1. PtTl₄ [Im3̄m]: DFT (r2SCAN) energy of formation 0.09 eV per atom
2. C₂HfSiTa₂ [P3̄m1]: DFT (r2SCAN) density of states within about 0.2 eV of the Fermi level 0.561 states/eV per atom
3. C₂N₃Zr₅ [C2/m], sheared by +3.6% between the [010] and [100] axes: DFT-PBE density of states within about 0.2 eV of the Fermi level 0.252 states/eV per atom, energy relative to the unstrained cell 9.478 meV/atom, shear stress 6.745 GPa
4. CaHfNi2C2 [P-4m2]: DFT-PBE volume 14.6 Å³ per atom
5. Co3Cu2 [P3m1], +1% biaxial strain in the (0001) plane: DFT-PBE density of states within about 0.2 eV of the Fermi level 0.840 states/eV per atom, spin polarisation near the Fermi level -60.16 %, largest spin moment on one atom 1.641 μB, energy relative to the unstrained cell 2.583 meV/atom, mean in-plane stress, positive in tension 3.599 GPa
6. MnP-type NiSi, at 3 GPa: SevenNet-l3i5 (machine-learned potential) volume 12.0 Å³ per atom [experiment: NiSi (Pnma) at ambient pressure: volume 12.09 Å³/atom (diffraction)]
7. AlFe₃SiY [P6₃/mmc]: MACE-MPA-0 (machine-learned potential) volume 14.7 Å³ per atom
8. ordered In₀.₅Sc₀.₅N [R3m]: DFT-PBE mean electron mass 0.21 electron masses